Crystal & Symmetry & Case & Theory & Remark & Result & measured \\
\hline
β-Li$_{2}$SO$_{4}$ & - & (100) surface plane, slab thickness = 8.1 Å & DFT-r2SCAN & - & surface formation energy 0.34 J/m^2 & - \\
zinc blende SiGe & F-43m, #216 & - & GFN1-xTB (tight binding) & - & VRH shear modulus G 39.17 GPa; Young's modulus (Voigt–Reuss–Hill average) 100.4 GPa; mixing enthalpy (reference states: Ge and Si, both in space group Fd-3m) -50.24 meV/atom; Poisson's ratio (Voigt–Reuss–Hill average) 0.281; longitudinal wave speed c$_{L}$ in a polycrystal 5.965 km s⁻¹; aggregate shear-wave velocity V$_{S}$ 3.292 km s⁻¹ & - \\
Cd$_{2}$SSe & P6$_{3}$mc, #186 & (10-10) surface plane, slab thickness = 7.3 Å & HSE06@PBE & - & E$_{vac}$ − E$_{CBM}$ 4.40 eV & - \\
A15 Nb$_{3}$Bi & - & - & SevenNet-0 (machine-learned potential) & - & VRH shear modulus G 29.02 GPa; Young's modulus (Voigt–Reuss–Hill average) 80.65 GPa; c$_{11}$ 196.3 GPa; c$_{12}$ 84.92 GPa; c$_{44}$ 18.16 GPa; Poisson's ratio (Voigt–Reuss–Hill average) 0.390 & - \\
CsCl-type RhIn & - & (110) surface plane, slab thickness = 6.8 Å & MACE-MPA-0 (machine-learned potential) & - & surface formation energy 1.13 J/m^2 & - \\
bcc Fe & - & (111) surface plane, slab thickness = 5.6 Å & PET-OMat-S (machine-learned potential) & - & surface formation energy 2.77 J/m^2 & Fe (Im-3m): mean surface energy = 2.17 J/m² \\
MgCdSn$_{2}$Si$_{4}$O$_{12}$ & C2, #5 & - & DFT-PBEsol & - & computed band gap E$_{g}$ 3.17 eV & - \\
zinc-blende InSb & F-43m & (110) surface, 9.4 Å film & PBE+D3(BJ) & - & computed band gap E$_{g}$ 0.71 eV & bulk InSb (sphalerite, F-43m): band gap = 0.17 eV (300 K, direct) \\
Sn$_{2}$Si$_{3}$Ge$_{5}$ & R3m, #160 & C-on-Ge substitution (site 4 of 5), doped with 20% carbon & DFT-PBE & - & unit-cell parameter a 3.968 Å; cell length c 49.63 Å; average distance from the impurity site to the 4 nearest atoms 2.300 Å; relative change in volume per atom -9.967 % & - \\
NaLi$_{3}$H$_{4}$ & Pm-3m, #221 & - & DFT-PBEsol & - & mass density 1.030 g/cc; avg. NN distance r$_{NN}$ 2.128 Å; unit-cell parameter a 4.256 Å; average bond length from Li to its 6 closest atoms 2.128 Å; average bond length from Na to its 6 closest atoms 2.128 Å & - \\
rock-salt CdS & Fm-3m & - & DFT-PBEsol & - & atomic volume 19.6 Å^3/atom & CdS (F-43m): volume = 24.81 Å³/atom (diffraction) \\
MoSeTe & P6$_{3}$mc, #186 & two-dimensional structure, 1 ML & DFT (LDA) & - & formation energy per atom -0.36 eV atom⁻¹ & - \\
argutite (GeO$_{2}$) & - & (001) surface plane, slab thickness = 8.7 Å & PBE0@PBE & - & computed band gap E$_{g}$ 3.05 eV & bulk GeO2 (rutile, P42/mnm): band gap = 4.68 eV (10 K, optical absorption) \\
ScTaO$_{4}$ & P-1, #2 & (010) surface plane, slab thickness = 5.1 Å & DFT-r2SCAN & - & avg. NN distance r$_{NN}$ 1.938 Å; film thickness measured between the outermost atomic centers 4.016 Å; minimum distance between any two atoms 1.903 Å & - \\
TaVP$_{2}$ & Imm2, #44 & (100) surface plane, slab thickness = 4.8 Å & DFT-PBEsol & - & avg. NN distance r$_{NN}$ 2.359 Å; film thickness measured between the outermost atomic centers 3.235 Å; minimum distance between any two atoms 2.230 Å & - \\
ScGaO3 & R32 & - & DFT-PBE & doubtful & hole effective mass (harmonic mean over directions) 1.447 mₑ & - \\